Q: What does revPBE give for Pb2SSe (R-3m, rhombohedral) (external pressure of 1 GPa)?
A: The theoretical smallest direct gap is 0.270 eV.
When PbS0.5Se0.5 (alloy, Fm-3m) at ambient pressure is measured, the band gap is 0.33 eV (300 K).

Q: What does rev-vdW-DF2 give for Ge3Si (C2/m, monoclinic)?
A: The volume is 23.0 Å³ per atom.

Q: What does PBEsol give for D022 TiAl3?
A: The density of states within about 0.2 eV of the Fermi level is 0.432 states/eV per atom and the mean Fermi velocity is 4.627 10⁵ m/s.

Q: What does r2SCAN give for AgHgI2 (P3m1)?
A: The density of states within about 0.2 eV of the Fermi level is 0.996 states/eV per atom and the mean Fermi velocity is 1.899 10⁵ m/s.

Task: estimate the PBEsol result for K2MgHfO4 (C2/m, monoclinic) (under uniaxial strain of +1% in the [001] direction).
Answer: volume 13.4 Å³ per atom

Task: estimate the PBE result for PbCl2 (Fm-3m, cubic) (under uniaxial strain of -3% in the [110] direction).
Answer: volume 29.1 Å³ per atom
As measured, unstrained PbCl2 (Pnma) has a volume of 25.91 Å³/atom (diffraction).

Q: What does r2SCAN give for Nb3Ni3SnGeSi2 (Pm)?
A: The formation energy is -0.34 eV per atom.

Task: estimate the MACE-MPA-0 (machine-learned potential) result for TiC (P6_3/mmc, hexagonal).
Answer: elastic constant C44 146.1 GPa